First-principles data

CrGeON (P4/mmm) by r2SCAN + spin-orbit coupling → orbital contribution to the Cr magnetic moment with spins oriented along the c axis -0.013 μB
HgIr(PO4)2 (C2/m) by r2SCAN → magnitude of C_Q(Ir) 372 MHz, highest NQR transition frequency for Ir 187 MHz, asymmetry parameter of the electric field gradient at P 0.07
delafossite CuFeO2 (R-3m) by r2SCAN0 → V/N 11.2 Å³ per atom; vs measured: volume = 11.41 Å³/atom (diffraction)
Ti3Rh2IrGa3 (P-62m) by r2SCAN → main component V_zz of the EFG tensor at Ir 11.5 ×10²¹ V/m², asymmetry parameter of the electric field gradient at Ir 0.04, magnitude of C_Q(Ir) 228 MHz, highest NQR transition frequency for Ir 114 MHz
AgMgInSe3 (Cm) by GW (G0W0 from r2SCAN) → theoretical E_gap 1.58 eV
Ge3As2Te6 (R3m), electron carriers by r2SCAN + spin-orbit coupling (remark: The undoped crystal's own electrons and holes change the coefficient by 10 μV/K or more up to 10²⁰ per cm³ at 300 K, up to 10²⁰ at 600 K and up to 10²¹ at 900 K, and the second set's often at heavier doping and lower temperature too. Those values, of which some even have their sign reversed, hang on the overlap, and on giving electrons and holes the same relaxation time. r2SCAN can close a real gap. HSE06 gives these bands no gap) → thermoelectric power at 600 K and a carrier density of 1e+20 cm⁻³ 10 μV K⁻¹, thermoelectric power at 600 K and a carrier density of 1e+21 cm⁻³ -51 μV K⁻¹
ThMgIr4 (F-43m), 193Ir Mössbauer spectrum by r2SCAN → quadrupole splitting (QS) at the Ir site -3.47 mm/s, main component V_zz of the EFG tensor at Ir -22.5 ×10²¹ V/m², asymmetry parameter of the electric field gradient at Ir 0.00
PrIrGe2 (Immm) by r2SCAN → main component V_zz of the EFG tensor at Ir -16.0 ×10²¹ V/m², asymmetry parameter of the electric field gradient at Ir 0.87, magnitude of C_Q(Ir) 317 MHz, highest NQR transition frequency for Ir 177 MHz
Y2RhIrSi2 (Pmc21), 193Ir Mössbauer spectrum by r2SCAN → quadrupole splitting (QS) at the Ir site 2.31 mm/s, main component V_zz of the EFG tensor at Ir 14.0 ×10²¹ V/m², asymmetry parameter of the electric field gradient at Ir 0.67
Fm-3m PbSe(110) on Pnma Ca2SiO4(100) by r2SCAN+rVV10 with HSE06 band edges (remark: this method missed its lab check) → conduction band offset ΔE_c (positive if lower in the substrate) -2.73 eV
AgMoBrCl6 (P1) by r2SCAN+rVV10 shifted to the HSE06 gap → n at 589 nm 1.78
Ag2Mn3O8 (C2/m) by HSE06 → max. abs. magnetic moment per Mn atom (within atomic spheres) 2.84 μB, max. abs. magnetic moment per Ag atom (within atomic spheres) 0.42 μB, max. abs. magnetic moment per O atom (within atomic spheres) 0.23 μB
gamma-diindium triselenide, electron carriers by HSE06 + spin-orbit coupling → thermoelectric power at room temperature and a carrier density of 1e+18 cm⁻³ -256 μV K⁻¹, thermoelectric power at room temperature and a carrier density of 1e+19 cm⁻³ -94 μV K⁻¹, thermoelectric power at room temperature and a carrier density of 1e+20 cm⁻³ -26 μV K⁻¹
Ba3Ir4Sn16 (I4/mmm), 193Ir Mössbauer spectrum by r2SCAN → quadrupole splitting (QS) at the Ir site 0.85 mm/s, main component V_zz of the EFG tensor at Ir 5.04 ×10²¹ V/m², asymmetry parameter of the electric field gradient at Ir 0.78
FeRh4Pt5 (Pmmm) by r2SCAN + spin-orbit coupling → magneto-crystalline anisotropy energy density K_MCA 1.04 MJ/m³, E_MAE 0.94 meV per magnetic atom, magnetocrystalline anisotropy field μ₀H_A 4.3 T, hardness parameter κ 1.90
Ca3Cu2Ga9 (Immm) by r2SCAN → C22 114 GPa, C23 33.1 GPa
ZrTi4 (I4/m) by r2SCAN → interstitial electron count per f.u. 0.22
Co3Al3Si (R-3m) by r2SCAN → spectral width of the hyperbolic regime 0.00 eV
Sr2CuZn2P3 (P63/mmc) by r2SCAN + spin-orbit coupling (remark: The undoped crystal's own electrons and holes change the coefficient by 10 μV/K or more up to 10¹⁹ per cm³ at 600 K and up to 10²⁰ at 900 K, and the second set's often at heavier doping and lower temperature too. Those values hang on the gap, and on giving electrons and holes the same relaxation time. r2SCAN usually makes a gap too narrow. HSE06 gives these bands a gap of 0.81 eV) → intrinsic σ/τ along c at room temperature 0.0020 ×10¹⁸ per Ω m s, intrinsic σ/τ along c at 600 K 0.14 ×10¹⁸ per Ω m s
BaBiNbO6 (P-31c), holes by HSE06 + spin-orbit coupling (remark: The holes are so heavy that they may hop rather than move in bands, which the calculation assumes) → maximum S²σ/τ at room temperature 10 ×10¹⁰ W/(m K² s), maximum S²σ/τ at 600 K 15 ×10¹⁰ W/(m K² s), maximum S²σ/τ at 900 K 16 ×10¹⁰ W/(m K² s)
α-bismuth tantalate, Cr_Ta, in the growth that favours it most by r2SCAN with HSE06 band edges → defect formation energy E^f for a mid-gap Fermi level 1.00 eV
KIrPtGe2 (I-4m2), 193Ir Mössbauer spectrum by r2SCAN → quadrupole splitting (QS) at the Ir site 1.97 mm/s, main component V_zz of the EFG tensor at Ir 12.8 ×10²¹ V/m², asymmetry parameter of the electric field gradient at Ir 0.00
KZr2(PO4)3 (R-3c), at 300 K by r2SCAN → percentage contribution of four-phonon processes to the scattering of heat-carrying phonons 18, off-diagonal contribution to lattice thermal conductivity in percent 44
B20 RuGe, V_Ge by DD-RSH-CAM (remark: further charges may be stable) → (2-/1-) double acceptor level above the valence band 0.10 eV, (2-/1-) double acceptor level below the conduction band 0.26 eV